Fe2RhAu (I4/mmm), (100) surface, 5.7 Å film | PBEsol+DMFT | calculated band gap 0.00 eV
alpha-OsP4 (P21/c) | HSE06 | volume 15.3 Å³/atom
Ta$_4$Rh$_5$In(110) (P4/mmm), 6.1 Å film | HSE06 | calculated band gap 0.00 eV
V$_5$Mo$_4$(110) (I4/mmm), 6.4 Å film | r²SCAN | density of states within about 0.2 eV of the Fermi level 1.136 states/eV per atom
Pd$_2$NiAu(11$\bar{2}$0) (R$\bar{3}$m), 4.1 Å film | r²SCAN | calculated band gap 0.00 eV
copper(I) tetracyanoborate (CuBC$_4$N$_4$) (P$\bar{4}$3m), Br substitutional on Cu, 1 in 4 | BLYP (remark: doubtful: it includes the strain energy of another functional's geometry) | substitution energy 3.16 eV
vacancy-ordered double perovskite Cs2TeBr6 (Fm-3m) | DSH | calculated widest gap near the Fermi level 3.702 eV | calculated gap between filled and empty levels 3.702 eV; vs experimental value: optical gap = 1.9 eV (powder, absorption edge)
Na$_5$InS$_4$ (P2$_1$/m), Zn substitutional on In, 1 in 4 | HSE06 | calculated widest gap near the Fermi level 2.546 eV | calculated gap between filled and empty levels 0.528 eV | net spin moment of the cell 1 μB | largest spin moment on one atom 0.274 μB
La2AlSi (Pmc21) | rev-vdW-DF2 | density of states within about 0.2 eV of the Fermi level 1.026 states/eV per atom
In$_3$P$_2$Sb (Cm) | MACE-MPA-0 (machine-learned potential) | bulk modulus 53 GPa
Sc$_6$Sn$_2$O(111) (Fm$\bar{3}$m), 10.2 Å film | LDA (remark: doubtful: it includes the strain energy of another functional's geometry) | surface energy 1.45 J/m2
Pt$_4$Sn(101) (I4/m), 10.2 Å film | MS0 (remark: doubtful: it includes the strain energy of another functional's geometry) | surface energy 1.55 J/m2
Ca$_6$Mg$_2$O (Fm$\bar{3}$m), P substitutional on O, 1 in 4 | r²SCAN | density of states within about 0.4 eV of the Fermi level 0.750 states/eV per atom
ordered In$_{0.25}$Ga$_{0.75}$P$_{0.875}$As$_{0.125}$ (R3m), B substitutional on Ga (site 6 of 6), 1 in 18 | r²SCAN | lattice constant a 3.924 Å | lattice constant c 77.29 Å | mean distance from the doped site to its 4 nearest neighbours 2.099 Å | change in volume per atom -1.942 %
Ba$_2$IrO$_3$ (Immm) | PBEsol | density of states within about 0.2 eV of the Fermi level 0.256 states/eV per atom
MgSc2Al9 (P4/mmm), neutral Sc vacancy, 48-atom cell, from the pure elements | BEEF-vdW (remark: doubtful: it includes the strain energy of another functional's geometry) | formation energy 2.19 eV
Ga5Al3P8 (Cm), neutral P vacancy (site 5 of 8), 32-atom cell | HSE06 (remark: doubtful) | net spin moment of the cell 0.000 μB | largest spin moment on one atom 0.000 μB
Mg$_2$RhSi (P6$_3$/mmc), neutral vacancy on the Si sublattice, 32-atom cell | r²SCAN (remark: doubtful) | density of states within about 0.4 eV of the Fermi level 0.293 states/eV per atom
RuFe$_2$Ga (F$\bar{4}$3m) | PBEsol+DMFT | largest lasting moment of a d shell in the paramagnet 2.488 μB | largest instantaneous moment of a d shell 2.734 μB
AuCrTe$_2$ (R$\bar{3}$m) | LDA | density of states within about 0.2 eV of the Fermi level 0.182 states/eV per atom | mean Fermi velocity 3.414 10⁵ m/s | spin polarisation near the Fermi level 76.89 % | largest spin moment on one atom 3.054 μB
CdHg$_2$SeTe$_2$(100) (Cmc2$_1$), 20.2 Å film | PET-OMAD-S+D3(BJ) (machine-learned potential) | surface energy 0.36 J/m2
BaCu2P4 (Fddd) | MACE-MPA-0 (machine-learned potential) | volume 21.3 Å³/atom
BaNiSnGe$_2$ (I4mm) | BEEF-vdW (remark: doubtful: it includes the strain energy of another functional's geometry) | formation energy -0.41 eV/atom
ordered Rb$_2$K$_4$Sb$_{0.5}$As$_{0.5}$Bi (Imm2) | r²SCAN (remark: doubtful) | hole mass (harmonic mean over directions) 4.713 m_e
HfWSi (Pnma), Ga substitutional on W, 1 in 8 | PBEsol | substitution energy 1.02 eV
TiCoAs (Pnma), (010) surface, 5.5 Å film | PBEsol | work function 4.38 eV
Al$_2$AsBi(110) (I$\bar{4}$2d), 6.4 Å film | TPSS | calculated band gap 0.00 eV
Ni2Ag2In5Bi (P3m1), (11-20) surface, 6.8 Å film | r²SCAN | calculated band gap 0.00 eV
Cs2CdGeTe4 (I-42m), (100) surface, 18.0 Å film | r²SCAN+D3(BJ) | electron affinity 4.06 eV
MoMn$_2$B$_4$(100) (Immm), 6.0 Å film | BEEF-vdW | net magnetic moment 0.61 μB/atom
SrSc$_4$Zn$_5$(110) (P4/mmm), 9.6 Å film | r²SCAN+SOC (remark: doubtful: it includes the strain energy of another functional's geometry) | surface energy 1.12 J/m2
PbSn2SSe2 (Fmmm) | MACE-MPA-0 (machine-learned potential) | volume 27.6 Å³/atom